LiYTe<sub>2</sub> (space group P3m1, no. 156) | DFT-PBEsol (remark: without LO-TO splitting) | highest zone-center phonon frequency: 329 cm⁻¹
MgZn<sub>2</sub>O<sub>3</sub> (space group Pmn2<sub>1</sub>, no. 31) | DFT-PBEsol (remark: without LO-TO splitting) | highest zone-center phonon frequency: 588 cm⁻¹
spinel ZnGa2O4 (space group Fd-3m), -0.5% uniaxial strain along [111] | DFT-r2SCAN (remark: without LO-TO splitting) | highest zone-center phonon frequency: 712 cm⁻¹ [observed: unstrained ZnGa2O4 (Fd-3m): highest zone-centre phonon = 714 cm⁻¹ (Raman)]
Ta<sub>2</sub>MoIr (space group Fm-3m, no. 225), constrained to the Ta<sub>2</sub>NbIr lattice | DFT-r2SCAN (remark: without LO-TO splitting) | highest zone-center phonon frequency: 224 cm⁻¹
hexagonal Mn<sub>3</sub>Ge, uniaxially strained by -2.25% along [0001] | DFT-HSE06 (remark: without LO-TO splitting) | highest zone-center phonon frequency: 250 cm⁻¹
BaYPd<sub>2</sub>Ga<sub>2</sub> (space group P-3m1, no. 164) | PET-MAD-S 1.6 (machine-learned potential) (remark: without LO-TO splitting) | highest zone-center phonon frequency: 187 cm⁻¹
Sr<sub>2</sub>AlO<sub>3</sub>H (space group I4mm, no. 107) | DFT-r2SCAN (remark: without LO-TO splitting) | highest zone-center phonon frequency: 950 cm⁻¹
ordered Cs<sub>0.5</sub>Li<sub>0.5</sub>H<sub>2</sub>N (space group Pm, no. 6) | DFT-r2SCAN (remark: without LO-TO splitting) | highest zone-center phonon frequency: 3509 cm⁻¹
In<sub>5</sub>AlAs<sub>6</sub> (space group P3m1, no. 156) | DFT-PBEsol (remark: without LO-TO splitting) | highest zone-center phonon frequency: 344 cm⁻¹
KAgPtF<sub>6</sub> (space group P312, no. 149), constrained to the RbAgPtF<sub>6</sub> lattice | DFT-r2SCAN (remark: without LO-TO splitting) | highest zone-center phonon frequency: 569 cm⁻¹
Pt<sub>4</sub>Cu (space group I4/mmm, no. 139) | DFT-PBEsol (remark: without LO-TO splitting) | highest zone-center phonon frequency: 232 cm⁻¹
ordered In<sub>0.2</sub>Ga<sub>0.8</sub>Bi (space group I-4m2, no. 119), constrained to the InGa<sub>4</sub>Sb<sub>5</sub> lattice | SevenNet-l3i5 (machine-learned potential) (remark: without LO-TO splitting) | highest zone-center phonon frequency: 184 cm⁻¹
MgInAlTe<sub>4</sub> (space group I-4, no. 82), uniaxially strained by +2% along [100] | DFT-r2SCAN (remark: without LO-TO splitting) | highest zone-center phonon frequency: 316 cm⁻¹
delafossite CuGaO2 (space group R-3m) | PET-OMAD-S (machine-learned potential) (remark: without LO-TO splitting) | highest zone-center phonon frequency: 696 cm⁻¹ [observed: highest zone-centre phonon = 729 cm⁻¹ (rhombohedral delafossite, Raman spectroscopy)]
HfSeH<sub>2</sub> (space group R3m, no. 160) | DFT-r2SCAN (remark: without LO-TO splitting) | highest zone-center phonon frequency: 1403 cm⁻¹
MgIn<sub>2</sub>Se<sub>4</sub> (space group I-42m, no. 121), +1.6% equibiaxial strain in (110), other strain components zero | PET-MAD-S 1.6 (machine-learned potential) (remark: without LO-TO splitting) | highest zone-center phonon frequency: 276 cm⁻¹
Rb<sub>4</sub>AuHCl<sub>2</sub> (space group P2/m, no. 10), constrained to the Cs<sub>4</sub>AuHCl<sub>2</sub> lattice | DFT-r2SCAN (remark: without LO-TO splitting) | highest zone-center phonon frequency: 330 cm⁻¹
BaIrAsO<sub>6</sub> (space group P312, no. 149) | DFT-r2SCAN (remark: without LO-TO splitting) | highest zone-center phonon frequency: 722 cm⁻¹
BaLaAgO<sub>4</sub> (space group I4mm, no. 107) | DFT-PBEsol (remark: without LO-TO splitting) | highest zone-center phonon frequency: 651 cm⁻¹
BaSrMgMoO<sub>6</sub> (space group F-43m, no. 216), pressure: 15 GPa | DFT-r2SCAN (remark: without LO-TO splitting) | highest zone-center phonon frequency: 888 cm⁻¹
La<sub>3</sub>YO<sub>6</sub> (space group P3m1, no. 156) | DFT-HSE06 (remark: without LO-TO splitting) | highest zone-center phonon frequency: 549 cm⁻¹
1T-TiTe<sub>2</sub> (space group P-3m1, no. 164), uniaxially strained by +0.5% along [1-100] | rVV10 (remark: without LO-TO splitting) | highest zone-center phonon frequency: 250 cm⁻¹
HfZr2 (space group P6/mmm), -1.5% biaxial strain in the (0001) plane, other dimensions held | rev-vdW-DF2 (remark: without LO-TO splitting) | highest zone-center phonon frequency: 177 cm⁻¹
ZrSiO<sub>4</sub> (space group P6<sub>3</sub>mc, no. 186) | GAM (remark: without LO-TO splitting) | highest zone-center phonon frequency: 1083 cm⁻¹ [observed: ZrSiO4 (zircon, tetragonal, I41/amd): highest zone-centre phonon = 1008 cm⁻¹ (Raman spectroscopy)]
ordered Zr<sub>0.5</sub>Hf<sub>0.5</sub>Zn<sub>2</sub> (space group F-43m, no. 216), constrained to the ZrTiZn<sub>4</sub> lattice | DFT-PBEsol (remark: without LO-TO splitting) | highest zone-center phonon frequency: 302 cm⁻¹
K<sub>3</sub>Ta<sub>2</sub>BiO<sub>9</sub> (space group P-3m1, no. 164), +2.25% isotropic strain within the (0001) plane | DFT-PBEsol (remark: without LO-TO splitting) | highest zone-center phonon frequency: 828 cm⁻¹
Sr2MnPbTe4 (space group P2/m), on the lattice of Sr2CaPbTe4 | DFT-PBEsol (remark: without LO-TO splitting) | highest zone-center phonon frequency: 132 cm⁻¹
RuRh<sub>2</sub>Pt (space group P4/mmm, no. 123) | MACE-MPA-0 (machine-learned potential) (remark: without LO-TO splitting) | highest zone-center phonon frequency: 197 cm⁻¹
TiPd<sub>2</sub> (space group I4/mmm, no. 139), uniaxially strained by +1% along [100] | PET-OMAD-S (machine-learned potential) (remark: without LO-TO splitting) | highest zone-center phonon frequency: 210 cm⁻¹
ordered NaIn<sub>0.5</sub>Ga<sub>0.5</sub>S<sub>2</sub> (space group I-42m, no. 121) | DFT-HSE06 (remark: without LO-TO splitting) | highest zone-center phonon frequency: 344 cm⁻¹
ordered Rb<sub>0.5</sub>Na<sub>0.5</sub>Br (space group R-3m, no. 166) | DFT-PBEsol (remark: without LO-TO splitting) | highest zone-center phonon frequency: 151 cm⁻¹
GaAlBN<sub>3</sub> (space group Imm2, no. 44) | PET-MAD-S 1.6 (machine-learned potential) (remark: without LO-TO splitting) | highest zone-center phonon frequency: 990 cm⁻¹